[a learned potential (on structures that it relaxed and DFT didn't)] cubic perovskite BaSnO3, ion: O, by: vacancy, directions: 3: activation energy for oxygen migration in all three dimensions by the vacancy mechanism, from a machine-learned interatomic potential = 0.93 eV
[r2SCAN+rVV10] As7 Cs7 Ge1 S15 in P1: crystallographic density Dx = 3.52 g cm⁻³, energy above the lowest-energy combination of other phases = 39 meV atom⁻¹, cohesive energy = 3.34 eV/atom
[r2SCAN] titanium aluminum germanide (TiAl2Ge) in I4/mmm, (1 1 0) surface plane: surface formation energy = 1.31 J/m²
[HSE06] silver thorium fluoride (Ag2ThF6) in P-62m: calculated direct band gap = 4.53 eV, calculated SOC-corrected band gap = 4.32 eV
[HSE06] indium aluminum oxide (InAlO3) in R3c: calculated direct band gap = 4.22 eV, crystallographic density Dx = 6.22 g cm⁻³, energy above the lowest-energy combination of other phases = 67 meV atom⁻¹
[r2SCAN+rVV10] calcium copper phosphide (CaCuP) in P63/mmc, (10-13) surface plane: surface formation energy = 1.27 J/m²
[r2SCAN] titanium tantalum carbide (Ti2TaC3) in Immm: E_f = -0.95 eV/atom
[r2SCAN+rVV10] NiRhAl2 in Fm-3m, (211) surface, no spin: surface formation energy = 2.28 J/m²
[r2SCAN+rVV10] magnesium nickel boride (MgNi3B) in Pm-3m (remark: the magnetic order is undecided): largest atom-resolved magnetic moment = 0.17 μB, Js = 0.11 T, Fermi-level spin polarization magnitude = 4 %, energetic preference for ferromagnetism over the lowest-lying alternative ordering = 2 meV per magnetic atom
[r2SCAN] niobium molybdenum oxide (Nb2Mo3O14) in Pmn21, (0 1 0) surface plane: IP = 7.70 eV
[r2SCAN] thallium indium oxide (TlInO2) in R-3m, (10-17) surface plane (remark: may be polar): surface formation energy = 0.63 J/m²
[B3LYP] Ac1 Ba16 F1 O47 Sn15 in P1: E_f = -2.34 eV/atom
[r2SCAN] B2 CoGa in Pm-3m: shear modulus μ = 93 GPa, tensile modulus = 238 GPa
[r2SCAN+rVV10] Ba6 H6 O6 W1 in R-3: conduction-band effective mass = 0.74 m_0
[r2SCAN+rVV10] lanthanum rhodium telluride (La5RhTe4) in P4/nmm: magnetization M = 0.00 μB per atom
[r2SCAN] lutetium scandium arsenide (LuScAs2) in I41/amd: shear modulus μ = 62 GPa, tensile modulus = 151 GPa
[r2SCAN] Li2 Mg2 Si1 Sr2 Te3 in P-3m1: magnetization M = 0.00 μB per atom
[r2SCAN+rVV10] HfZnAs2 in I-42d: bulk modulus = 70 GPa
[r2SCAN] Co4 Nb1 Sb2 Te2 in P42/m: V/N = 19.7 Å³ per atom
[r2SCAN] FeRuIrGe in P4/nmm: bulk modulus = 241 GPa
[SCAN] post-titanite CaGe2O5: V/N = 10.9 Å³ per atom; vs experiment: CaGe2O5 (P1): volume = 11.28 Å³/atom (diffraction)
[r2SCAN] Ge1 Na2 O3 in P31: E_f = -1.88 eV/atom
[r2SCAN+rVV10] rubidium scandium telluride (RbScTe2) in I4/mcm: V/N = 36.9 Å³ per atom
[HSE06] Ga2 Hg1 Li2 S6 Zn1 in C2: V/N = 20.9 Å³ per atom